Calculations on PbMn3 (P63/mmc) with DFT-r2SCAN yield a net moment of 3.0 μB per atom. Calculations on CuSn2GaO4 (C2/m) (+2% uniaxial strain along [001]) with PBEsol+U yield a theoretical smallest direct gap of 1.526 eV. With DFT-r2SCAN, we obtain for BiMgO3 (R-3) (-2% biaxial strain in the (10-10) plane) an energy relative to the unstrained cell of 8.356 meV/atom and a mean in-plane stress, positive in tension of -5.025 GPa. Calculations on Hg3MgSSe2Te (Cm) (-2.4% biaxial strain in the (100) plane) with DFT-PBEsol yield a lowest optical phonon at the zone centre (negative if imaginary) of 20.10 cm⁻¹. Calculations on Zn2Cd2SeTe3 (R3m) with PET-OMAD-S (machine-learned potential) yield an energy of formation of -0.4 eV per atom. Calculations on InTlBa2Sb2 (Cm) with HISS+SOC yield a theoretical band gap of 0.6 eV. Calculations on D022 Al3Ta (I4/mmm) (-1.5% biaxial strain in the (100) plane) with DFT-r2SCAN yield a volume of 15 Å³ per atom. In experiments on unstrained Al3Ta (I4/mmm), the volume is 15.75 Å³/atom (293 K, diffraction). Calculations on Fe4ZnGa3Al4 (Imm2) with DFT-HSE06 (remark: doubtful: it includes the strain energy of another functional's geometry) yield an energy of mixing from FeGaAl and FeZnAl in the I4mm structure of 54.39 meV/atom. Calculations on CoRuBaAs2 (I-4m2) with MACE-MPA-0 (machine-learned potential) yield an energy of formation of -0.6 eV per atom. With AM05, we obtain for PdTi2Sb3 (P-4m2) a density of states within about 0.2 eV of the Fermi level of 0.769 states/eV per atom. Calculations on La2CoSn (R3m) (-1.6% biaxial strain in the (11-20) plane) with DFT-r2SCAN yield a lattice constant a of 4.580 Å, a lattice constant c of 16.32 Å, a density of 7.540 g/cm³, a mean distance to the nearest neighbour of 2.860 Å, a shortest distance from La to its first shell of neighbours of 2.966 Å and a longest distance from La to its first shell of neighbours of 3.672 Å. With DFT-HSE06, we obtain for Co2W (Fd-3m) (on the lattice of TaCo2) a density of states within about 0.2 eV of the Fermi level of 0.344 states/eV per atom, a spin polarisation near the Fermi level of 4.39 % and a largest spin moment on one atom of 2.179 μB.